HSE12 predicts that Sn₃PO₄F₃ (P1, No. 1) has a calculated largest Eg near the Fermi energy of 5.240 eV and a calculated gap between the highest occupied and lowest unoccupied levels of 5.240 eV. When Sn3PO4F3 (R3) is measured, the optical gap is 4.31 eV (at room temperature, by diffuse reflectance, on a powder).
HSE06 gives the (0001) facet of D019 Ni₃In (4.2 Å thin film) a magnetic moment of 0.68 μB/atom.
r2SCAN+D3(BJ)+SOC predicts that a neutral nitrogen monovacancy (next to 3 Nb and 3 Zr) in HfZrNb₂N₄ (P6̄m2, No. 187) (32-atom simulation cell) has a N(E) within ~0.4 eV of EF of 0.368 states/eV per atom.
r2SCAN+SOC gives the (001) facet of Ti₄Mo (P2₁/m, No. 11) (8.0 Å thin film) a N(E) within ~0.2 eV of EF of 1.655 states/eV per atom.
HSE06 gives the (100) facet of Pd₃Ag₄ (Immm, No. 71) (7.0 Å thin film) (remark: doubtful: it includes the strain energy of another functional's geometry) a specific surface energy of 1.16 J/m^2.
r2SCAN predicts that Bi₃GaO₆ (P2₁/c, No. 14) has a mean atomic volume of 13.9 Å3/atom.
TM gives a neutral copper-on-zirconium antisite in ZrNi₄Cu (F4̄3m, No. 216) (24-atom cell, chemical potentials of the pure elements) (remark: doubtful: it includes the strain energy of another functional's geometry) a defect formation enthalpy ΔHf of 3.92 eV.
HSE06 gives a neutral Cu vacancy in Sc2IrCu (Fm-3m) (32-atom cell, from the pure elements) (remark: doubtful: it includes the strain energy of another functional's geometry) a defect formation enthalpy ΔHf of 0.57 eV.
PBEsol predicts that the (112̄0) facet of HoCd₂ (P6/mmm, No. 191) (9.8 Å thin film) has a ⟨dNN⟩ of 2.979 Å, a slab thickness between the outermost nuclei of 7.509 Å and a smallest interatomic separation of 2.798 Å.
PBEsol predicts that Cu₃Al (Immm, No. 71) has a calculated energy band gap of 0.00 eV.
HISS gives Sr₅Pd₂Sn (Fmmm, No. 69) a N(E) within ~0.4 eV of EF of 0.480 states/eV per atom.
PBEsol predicts that the (112̄0) facet of Ca₃Zn₂Ga (P3̄m1, No. 164) (7.7 Å thin film) has a calculated energy band gap of 0.00 eV.
r2SCAN predicts that F substituting for O in La4O (Pm-3m) (12.5% F) has a unit cell dimension a of 5.209 Å, a mean distance between the dopant and its 6 nearest neighbours of 2.715 Å and a ΔV_atom/V_atom of 0.391 %.
SOGGA11 gives a neutral boron interstitial in V₅B₂Ge (I4/mcm, No. 140) (32-atom cell, chemical potentials of the pure elements) (remark: doubtful: it includes the strain energy of another functional's geometry) a defect formation enthalpy ΔHf of 1.84 eV.
optB86b-vdW gives the (010) facet of Cd₂HgTe₃ (Imm2, No. 44) (6.9 Å thin film) (remark: doubtful: it includes the strain energy of another functional's geometry) a specific surface energy of 0.36 J/m^2.
r2SCAN gives TiCoGa2 (Cmcm) a mean atomic volume of 13.9 Å3/atom.
HSE06 predicts that a neutral Au-on-As antisite in Cs3K2AuAs2 (R-3m) (32-atom cell) has a mean outward relaxation of the nearest neighbours around the defect of 0.452 Å and a largest displacement magnitude among host-lattice atoms of 0.452 Å.
GAM gives the (112̄0) facet of FeCo₄Ni₃ (R3m, No. 160) (3.7 Å thin film) a magnetic moment of 1.61 μB/atom.
LDA gives a sheet of ZrSSe (Pmn21) (1 layer) a CBM effective mass of 0.66 mₑ.
optB88-vdW predicts that a substitutional titanium impurity at the scandium site (13-fold site) in Sc₃Ge₂ (R3̄, No. 148) (substitution level 1/18) has a N(E) within ~0.4 eV of EF of 0.783 states/eV per atom.
r2SCAN+rVV10 gives the (010) facet of double perovskite Ca₂FeOsO₆ (5.5 Å thin film) a maximum local spin moment of 3.732 Bohr magnetons.
HSE06 predicts that the (110) facet of MnNi₃Ga (C2/c, No. 15) (7.8 Å thin film) has a calculated energy band gap of 0.00 eV.
PBEsol gives a neutral thallium interstitial in ThTl₂F₆ (P6̄2m, No. 189) (27-atom simulation cell) a calculated gap between the highest occupied and lowest unoccupied levels of 0.000 eV.
HSE06+D3(BJ) predicts that a two-dimensional crystal of Bi₂Sb₄Se₄Te₅ (Cm, No. 8) (2-layer slab) (remark: doubtful) has a CBM depth below vacuum of 4.45 eV.
SevenNet-l3i5 (machine-learned potential) gives a neutral aluminum-on-arsenic antisite (site 1 of 4) in Ga₂Al₅BAs₈ (Fmm2, No. 42) (32-atom cell, chemical potentials of the pure elements) a defect formation enthalpy ΔHf of 2.38 eV.
r2SCAN gives a substitutional bismuth impurity at the antimony site in ordered AlAs₀.₅Sb₀.₅ (R3̄m, No. 166) (substitution level 1/13) a N(E) within ~0.4 eV of EF of 0.319 states/eV per atom.
rev-vdW-DF2 predicts that GaBN₂ (Amm2, No. 38) (remark: doubtful: the cell and its end members may not have kept one structure) has an E_mix (ref. BN and GaN, both P6̄m2) of 182.8 meV per atom.
r2SCAN gives a neutral Ti vacancy (site 4 of 4) in HfTi9Ge6 (P312) (32-atom cell) a mean outward relaxation of the nearest neighbours around the defect of -0.059 Å and a largest displacement magnitude among host-lattice atoms of 0.088 Å.
HSE06 predicts that PbVO₃Cl (Pnma, No. 62) has a calculated energy band gap of 3.46 eV. In the lab, it shows a band gap of 2.25 eV (powder, diffuse reflectance).
PBEsol gives the (101̄1) facet of SrO (P6₃/mmc, No. 194) (6.0 Å thin film) an ionization potential (IP) of 4.50 eV.
LDA gives Na₂AlScSe₄ (P2/m, No. 10) a CBM effective mass of 0.43 mₑ.
r2SCAN predicts that a substitutional antimony impurity at the arsenic site (site 2 of 3) in Ga₅Al₂PAs₆ (I4̄m2, No. 119) (substitution level 1/12) has a unit cell dimension a of 4.016 Å, a unit-cell parameter c of 39.64 Å, a mean distance between the dopant and its 4 nearest neighbours of 2.583 Å and a ΔV_atom/V_atom of 1.781 %.